Computed values

RbAlSe2O8 (P-3m1) (at 8 GPa) was studied in mBJ (remark: doubtful), where its hole mass (harmonic mean over directions) equals 3.594 m_e. Within rVV10, C34H20F4O2 (P-1) (at 6 GPa) (remark: doubtful: the cell isn't fully relaxed; without LO-TO splitting) is found to have a highest zone-center phonon frequency of 3201 cm-1. Within r²SCAN, InGaBi2 intermetallic (P3m1) is found to have a lowest optical phonon at the zone centre (negative if imaginary) of 20.54 cm⁻¹. Within evGW@r²SCAN, YSbCu2Te4 (P2/m) is found to have a calculated smallest direct gap of 1.580 eV and a median energy of the optical transitions of 3.382 eV. Within LDA, CoPb8 intermetallic (P-62m) is found to have a density of states within about 0.2 eV of the Fermi level of 0.550 states/eV per atom. NaHgTe (C2/m) was studied in PET-MAD-S 1.6 (machine-learned potential) (remark: doubtful: it relaxed to a cell whose proportions differ from the given one's by over 8%), where its volume equals 33.8 Å³/atom. V4Mo3Ru intermetallic (P4/mmm) was studied in PET-OMat-S (machine-learned potential), where its bulk modulus equals 224 GPa. MgScNO (Pbcm) was studied in mBJ, where its calculated band gap equals 2.53 eV. Mg2Cd3SSe4 (Imm2) was studied in r²SCAN, where its elastic Debye temperature equals 214.1 K. PbCd4Se5 (I4/mmm) was studied in PBEsol, where its lowest optical phonon at the zone centre (negative if imaginary) equals 15.17 cm⁻¹. Pt6CuSb (P4/mmm) (P4/mmm order with 67% unlike pairs) was studied in HSEsol, where its calculated band gap equals 0.00 eV. Within HSE12s, MnCoTiSi2 (manganese cobalt titanium silicide) (I-4m2) is found to have a calculated band gap of 0.00 eV. Within EAM (force field), Ta4Au (Fmmm) (remark: doubtful: it relaxed to a cell whose proportions differ from the given one's by over 8%) is found to have a volume of 18.2 Å³/atom. Within PBEsol, AlBN2 (R3m) is found to have a lowest optical phonon at the zone centre (negative if imaginary) of 300.8 cm⁻¹, a mean electronic relative permittivity of 4.884, a long-wavelength refractive index (mean over directions) of 2.210 and a birefringence (extraordinary less ordinary index) of -0.014. CaNb2S6 (calcium niobium sulfide) (C2/m) was studied in r²SCAN, where its volume equals 24.5 Å³/atom. Within PBEsol+DMFT, Ca2MnS3 (calcium manganese sulfide) (C2/m) (external pressure of 2 GPa) is found to have a largest lasting moment of a d shell in the paramagnet of 4.779 μB and a largest instantaneous moment of a d shell of 4.801 μB. H4MnO2Cl2 (C2/m) (+3% uniaxial strain along [001]) was studied in PBEsol (remark: not the ground state), where its largest spin moment on one atom equals 4.461 μB, its energy relative to the unstrained cell equals 1.105 meV/atom and its uniaxial stress, positive in tension equals 0.918 GPa. Within PBEsol, In2S3 (indium sulfide) (Cc) is found to have a hole mass (harmonic mean over directions) of 0.605 m_e. SrYAuS3 (strontium yttrium gold sulfide) (P21/m) was studied in evGW0@r²SCAN, where its calculated smallest direct gap equals 1.125 eV. LaYAl2O6 (lanthanum yttrium aluminum oxide) (Imm2) (+1.6% uniaxial strain parallel to [100]) was studied in PBEsol, where its calculated band gap equals 4.02 eV. Within r²SCAN, In4GeS3 (I4/mmm) (external pressure of 0.5 GPa) is found to have a volume of 22.0 Å³/atom. Within vdW-DF-cx, K2InH5 (potassium indium hydride) (P4/mmm) is found to have an elastic Debye temperature of 265.0 K. ScAgZrSe4 (scandium silver zirconium selenide) (Imma) was studied in r²SCAN, where its volume equals 25.3 Å³/atom. Within PBEsol, VRuMn2 (P4/mmm) (remark: not the ground state) is found to have an elastic constant C33 of 187.5 GPa, an elastic constant C44 of 81.55 GPa and a largest spin moment on one atom of 1.492 μB. orthorhombic CsPbBr3 (Pnma) (-1.6% uniaxial strain parallel to [010]) was studied in PBEsol, where its median energy of the optical transitions equals 5.731 eV, its energy relative to the unstrained cell equals 0.587 meV/atom and its uniaxial stress, positive in tension equals -0.305 GPa. Li3PO4 (P-43m) was studied in MS0, where its formation energy equals -2.55 eV/atom. Measurements on Li3PO4 (Pmn21) find a formation enthalpy of -2096 kJ/mol (powder, 298.15 K, evaluated thermochemical data). Within r²SCAN, La3MnAlS7 (P63) (spins ferromagnetic) is found to have a net magnetic moment of 0.42 μB/atom. Within HSE06, K2NiH4 (potassium nickel hydride) (I4/mmm) is found to have a volume of 17.5 Å³/atom. NiPt3O8 (nickel platinum oxide) (P-3m1) (+1.5% biaxial strain parallel to (0001)) was studied in HSE06, where its calculated smallest direct gap equals 2.050 eV. Within r²SCAN, Pd2AuTe6 (P-31c) is found to have a formation energy of -0.24 eV/atom. Co2NiIr2Al5 intermetallic (P-1) (P-1 atomic arrangement) was studied in HSE06, where its calculated band gap equals 0.00 eV. Zr2Ta2NbRu intermetallic (C2/m) was studied in r²SCAN, where its volume equals 19.3 Å³/atom.